{"formula": "AgTbS2", "sg": "R-3m", "xc": "DFT (PBEsol)", "density of states N(E) averaged over approximately EF ± 0.2 eV [states/eV per atom]": 1.958, "average vF [10⁵ m/s]": 0.331, "spin polarization around the Fermi energy [%]": -100, "max. atomic spin moment ms [Bohr magnetons]": 5.733}
{"formula": "Fe4Co3", "sg": "I4/mmm", "xc": "mBEEF", "density of states N(E) averaged over approximately EF ± 0.2 eV [states/eV per atom]": 0.481, "spin polarization around the Fermi energy [%]": -44.83, "max. atomic spin moment ms [Bohr magnetons]": 2.927}
{"formula": "ZrTeSe2", "sg": "Pm", "case": "on the lattice of ZrTeS2", "xc": "r2SCAN+D3(BJ)", "density of states N(E) averaged over approximately EF ± 0.2 eV [states/eV per atom]": 0.182}
{"formula": "Rh2V", "sg": "I4/mmm", "xc": "AM05", "density of states N(E) averaged over approximately EF ± 0.2 eV [states/eV per atom]": 1.165, "average vF [10⁵ m/s]": 4.002}
{"formula": "Cu2Ru3Ba", "sg": "P6/mmm", "xc": "DFT-LDA", "density of states N(E) averaged over approximately EF ± 0.2 eV [states/eV per atom]": 1.126}
{"formula": "Cu7Ag", "sg": "P-6m2", "case": "at 9 GPa", "xc": "SCAN", "density of states N(E) averaged over approximately EF ± 0.2 eV [states/eV per atom]": 0.299}
{"formula": "CV2", "sg": "P-3m1", "case": "+1.2% uniaxial strain along [0001]", "xc": "HSE06 hybrid DFT", "density of states N(E) averaged over approximately EF ± 0.2 eV [states/eV per atom]": 0.321, "average vF [10⁵ m/s]": 2.704, "strain-induced change in total energy [meV per atom]": 2.378, "tension-positive uniaxial stress [GPa]": 5.550}
{"formula": "CoFeMoGe", "sg": "F-43m", "xc": "DFT-LDA", "density of states N(E) averaged over approximately EF ± 0.2 eV [states/eV per atom]": 1.159, "average vF [10⁵ m/s]": 1.948, "spin polarization around the Fermi energy [%]": -14.76, "max. atomic spin moment ms [Bohr magnetons]": 1.046}
{"formula": "Au3MnTi4", "sg": "P4/mmm", "case": "on the lattice of Ti4MnCu3", "xc": "HSE06 hybrid DFT", "density of states N(E) averaged over approximately EF ± 0.2 eV [states/eV per atom]": 0.558, "spin polarization around the Fermi energy [%]": 10.76, "max. atomic spin moment ms [Bohr magnetons]": 0.939}
{"formula": "Zr3O", "sg": "P6322", "case": "-0.5% biaxial strain in the (0001) plane", "xc": "r2SCAN meta-GGA", "density of states N(E) averaged over approximately EF ± 0.2 eV [states/eV per atom]": 0.632, "strain-induced change in total energy [meV per atom]": 0.762, "direction-averaged in-plane stress σip (positive for tension) [GPa]": -1.323}
{"formula": "WZrS4", "sg": "P2/m", "xc": "vdW-DF-cx", "density of states N(E) averaged over approximately EF ± 0.2 eV [states/eV per atom]": 0.514}
{"formula": "Pt3Cr2", "sg": "I4/mmm", "xc": "MS0", "density of states N(E) averaged over approximately EF ± 0.2 eV [states/eV per atom]": 0.765, "spin polarization around the Fermi energy [%]": 40.27}
{"formula": "Ga4NAs3", "sg": "Cm", "xc": "DFT-LDA", "density of states N(E) averaged over approximately EF ± 0.2 eV [states/eV per atom]": 0.054}
{"formula": "HfMgTe2", "sg": "P6_3/mmc", "xc": "HSE06 hybrid DFT", "density of states N(E) averaged over approximately EF ± 0.2 eV [states/eV per atom]": 0.040}
{"formula": "BaRh3Pb2", "sg": "P6/mmm", "xc": "HSE12+SOC", "density of states N(E) averaged over approximately EF ± 0.2 eV [states/eV per atom]": 0.234}
{"formula": "Nb4GaC2P", "sg": "P-6m2", "case": "at 1.5 GPa", "xc": "rSCAN", "density of states N(E) averaged over approximately EF ± 0.2 eV [states/eV per atom]": 0.357}
{"formula": "CuCa3N2O", "sg": "P4/mmm", "case": "+1% uniaxial strain along [001]", "xc": "DFT-LDA", "density of states N(E) averaged over approximately EF ± 0.2 eV [states/eV per atom]": 0.491, "strain-induced change in total energy [meV per atom]": 1.092, "tension-positive uniaxial stress [GPa]": 2.404}
{"formula": "Ga2Au3PdCa2", "sg": "P3m1", "xc": "optB88-vdW", "density of states N(E) averaged over approximately EF ± 0.2 eV [states/eV per atom]": 0.473}
{"formula": "Cu7W", "sg": "Fm-3m", "case": "on the lattice of WCo7", "xc": "HSE12s", "density of states N(E) averaged over approximately EF ± 0.2 eV [states/eV per atom]": 0.329, "spin polarization around the Fermi energy [%]": -8.86, "max. atomic spin moment ms [Bohr magnetons]": 2.455}
{"formula": "211 MAX phase AlNb2C", "case": "+1.2% shear strain between [1-100] and [11-20]", "xc": "WC", "density of states N(E) averaged over approximately EF ± 0.2 eV [states/eV per atom]": 0.401}
{"formula": "yttrium monocarbide (YC)", "sg": "Fm-3m", "xc": "HSE06 hybrid DFT", "density of states N(E) averaged over approximately EF ± 0.2 eV [states/eV per atom]": 0.672, "average vF [10⁵ m/s]": 6.578, "ΔE (vs. Cmcm phase) [meV per atom]": 116.1}
{"formula": "L12 AgPt3", "sg": "Pm-3m", "xc": "DFT-LDA", "remark": "doubtful", "density of states N(E) averaged over approximately EF ± 0.2 eV [states/eV per atom]": 0.950}
{"formula": "ZnLaSi2", "sg": "P2_1/m", "xc": "PBEsol+D3(BJ)", "density of states N(E) averaged over approximately EF ± 0.2 eV [states/eV per atom]": 0.364}
{"formula": "uranium diantimonide (USb2)", "sg": "P4/nmm", "xc": "DFT-LDA", "remark": "not the ground state", "density of states N(E) averaged over approximately EF ± 0.2 eV [states/eV per atom]": 2.843, "max. atomic spin moment ms [Bohr magnetons]": 1.639, "expt.": "ordered moment 1.88 μB (for U)"}
{"formula": "Hf3MoC4", "sg": "I4/mmm", "xc": "r2SCAN meta-GGA", "density of states N(E) averaged over approximately EF ± 0.2 eV [states/eV per atom]": 0.333}
{"formula": "silicon disulfide (SiS2)", "sg": "P6_3/mmc", "xc": "DFT-LDA", "density of states N(E) averaged over approximately EF ± 0.2 eV [states/eV per atom]": 0.174, "ΔE (vs. I4/mcm phase) [meV per atom]": 373.8}
{"formula": "Ge3Si4", "sg": "R-3m", "xc": "HSE06 hybrid DFT", "density of states N(E) averaged over approximately EF ± 0.2 eV [states/eV per atom]": 0.297}
{"formula": "V5RuGe2", "sg": "P-4m2", "case": "-0.8% uniaxial strain along [100]", "xc": "v2-sregTM", "density of states N(E) averaged over approximately EF ± 0.2 eV [states/eV per atom]": 0.543}
{"formula": "CoPd3", "sg": "P6_3/mmc", "case": "-0.75% biaxial strain in the (0001) plane", "xc": "DFT (PBEsol)", "density of states N(E) averaged over approximately EF ± 0.2 eV [states/eV per atom]": 1.377, "spin polarization around the Fermi energy [%]": -71.53, "max. atomic spin moment ms [Bohr magnetons]": 2.067, "MAE (positive for easy axis) [meV per atom]": 0.072, "Ku [MJ/m³]": 0.849, "local orbital moment on the most magnetic species [Bohr magnetons]": 0.117, "expt.": "Co0.25Pd0.75 (alloy, Fm-3m): magnetic anisotropy constant 0.07 MJ/m³ (perpendicular film anisotropy Ku = MsHk/2, 50 nm sputtered film on MgO seed, nominal composition, approximate); unstrained CoPd3 (phase not stated): ordered moment 1.92 μB (for Co, neutron diffraction)"}
{"formula": "W3Al", "sg": "P4/mmm", "xc": "HSE06 hybrid DFT", "density of states N(E) averaged over approximately EF ± 0.2 eV [states/eV per atom]": 0.473}
{"formula": "Sn3AgAu4Sr2", "sg": "P-4m2", "xc": "r2SCAN+rVV10", "density of states N(E) averaged over approximately EF ± 0.2 eV [states/eV per atom]": 0.339}
{"formula": "Hg7Al", "sg": "Fm-3m", "xc": "WC", "density of states N(E) averaged over approximately EF ± 0.2 eV [states/eV per atom]": 0.278}